DFT results

crystal	symmetry	method	result	measured
SrCoMnThO6	P-1	r2SCAN+U	E<sub>f</sub> -2.78 eV atom⁻¹	-
AlCrO<sub>3</sub>	No. 12	r2SCAN+U	density 4.18 g cm⁻³; E<sub>compound</sub> − E<sub>competing</sub> phases 23 meV/atom	-
BiSiSe3	R-3	HSE06 hybrid DFT	theoretical band gap 1.30 eV	-
BiKNa<sub>2</sub>	No. 225	r2SCAN+rVV10	density 4.10 g cm⁻³; E<sub>compound</sub> − E<sub>competing</sub> phases -19 meV/atom; crystal binding energy relative to isolated atoms 1.96 eV atom⁻¹	-
LaIrPtSi	Cmcm	r2SCAN meta-GGA	total magnetic moment per atom 0.00 μB per atom	-
F<sub>6</sub>HgLuNa	No. 2	PBE0	total magnetic moment per atom 0.00 μB per atom	-
Fe3Si2Te6	P-31c	r2SCAN meta-GGA	density 5.67 g cm⁻³; E<sub>compound</sub> − E<sub>competing</sub> phases 113 meV/atom; crystal binding energy relative to isolated atoms 3.37 eV atom⁻¹	-
O<sub>2</sub>Si	No. 63	DFT (PBE)	cell volume per atom 9.5 Å³/atom	O2Si (P3221): volume 12.58 Å³/atom (298 K, diffraction)